Calculated properties

alpha-iron disilicide (ε_[100] = +0.75%, uniaxial) was studied in LAK, where its density of states within about 0.2 eV of the Fermi level equals 0.317 states/eV per atom, its mean Fermi velocity equals 2.681 10⁵ m/s, its energy relative to the unstrained cell equals 0.695 meV/atom and its uniaxial stress, positive in tension equals 2.576 GPa. HgBiO2 [R-3m] was studied in MACE-MPA-0 (machine-learned potential) (remark: doubtful: it includes the strain energy of another functional's geometry), where its energy relative to the P63/mmc structure equals -0.42 meV/atom. Within SevenNet-0 (machine-learned potential), BaPbZrNbO6 [P4mm, No. 99] (remark: without LO-TO splitting) is found to have a highest zone-center phonon frequency of 625 cm-1. Within PBE, Sc2Ba2CuO6 [I4/mmm, No. 139] is found to have a density of 5.230 g/cm³, a mean distance to the nearest neighbour of 2.070 Å, a lattice constant a of 3.678 Å, a lattice constant c of 24.60 Å and a mean distance from the Sc site to its 2 nearest neighbours of 1.996 Å. MnFeCo2 [Imm2, No. 44] ((001)-plane biaxial strain: +1.2%) was studied in PBEsol, where its volume equals 11 Å³/atom. Experiment gives BaTiO3 (P4mm) a band gap of 3.2 eV (tetragonal, approximate). tetragonal barium metatitanate was studied in HSE06, where its computed band gap equals 3.2 eV. Within PBE, a freestanding sheet of BiSbI6 (+2% uniaxial strain along the shortest lattice vector) (remark: doubtful) is found to have a hole mass (harmonic mean over directions) of 3.054 m_e. Within LDA, SnReTe4 [P-6m2, No. 187] (remark: doubtful: it includes the strain energy of another functional's geometry) is found to have a formation energy of 0.2 eV/atom. Within HSE06, MnPTe3 [C2, No. 5] is found to have a net magnetic moment of 0.0 μB/atom. Sc2In3AlN6 [Pm, No. 6] (ε_[100] = +2%, uniaxial) was studied in r2SCAN, where its longest distance from N to its first shell of neighbours equals 2.406 Å and its mean transverse strain equals -0.472 %. ScIn2AlO6 [R3, No. 146] was studied in PBE (remark: doubtful), where its hole mass (harmonic mean over directions) equals 1.635 m_e. CuIn [Pm-3m, No. 221] was studied in PBE+D3, where its formation energy equals 0.2 eV/atom. Within PBE, PbSnPBi [R3m, No. 160] is found to have a volume of 35 Å³/atom. Experiment gives YNbO4 (monoclinic fergusonite, C2/c) a band gap of 4.56 eV (powder, 300 K, diffuse reflectance). Within GW (G₀W₀@PBE), YNbO4 (yttrium orthoniobate) [P-4m2, No. 115] is found to have a computed smallest direct gap of 3.246 eV. Within PBEsol, MgCdS2 [P3m1, No. 156] (ε_[11-20] = -2%, uniaxial) is found to have a volume of 24 Å³/atom. TaVO4 [P-42_1m, No. 113] was studied in PET-OMat-S (machine-learned potential), where its volume equals 12 Å³/atom. Within LDA, MgAl2S2Se2 [R-3m, No. 166] ((0001)-plane biaxial strain: -1.6%) is found to have a hole mass (harmonic mean over directions) of 0.854 m_e, an energy relative to the unstrained cell of 4.659 meV/atom and a mean in-plane stress, positive in tension of -2.189 GPa. A freestanding sheet of CrMoO6 (both in-plane lattice constants changed by -1%) was studied in r2SCAN, where its mean distance to the nearest neighbour equals 1.700 Å, its height between the outermost atoms equals 6.146 Å, its shortest distance from Cr to its first shell of neighbours equals 1.578 Å and its longest distance from Cr to its first shell of neighbours equals 1.602 Å. Within HSE06@PBE, CdZnW2O8 [P2, No. 3] ([001], [010] shear strain component = +4.5%) is found to have a computed band gap of 4.7 eV. Within SevenNet-l3i5 (machine-learned potential), TiIn3O6 [R3] (+3.6% uniaxial strain along [11-20]) is found to have an energy relative to the unstrained cell of 7.114 meV/atom and a uniaxial stress, positive in tension of 5.065 GPa. Within LDA, SiC (carborundum) [P6_3/mmc, No. 194] (ε_[11-20] = -2%, uniaxial) is found to have a lowest optical phonon at the zone centre (negative if imaginary) of 182.1 cm⁻¹. Within PBEsol, GaAlO3 [R3c, No. 161] (ε_[0001] = -1%, uniaxial) is found to have an energy relative to the unstrained cell of 1.023 meV/atom and a uniaxial stress, positive in tension of -3.334 GPa. CdZnS2 [P3m1, No. 156] ((0001)-plane biaxial strain: +1%) was studied in PBEsol, where its lattice constant a equals 3.971 Å, its lattice constant c equals 12.94 Å, its density equals 4.545 g/cm³, its mean distance to the nearest neighbour equals 2.392 Å, its shortest distance from Cd to its first shell of neighbours equals 2.484 Å and its longest distance from Cd to its first shell of neighbours equals 2.512 Å. Within rev-vdW-DF2, HfSnSe4 [P-3m1] is found to have a bulk modulus of 33 GPa.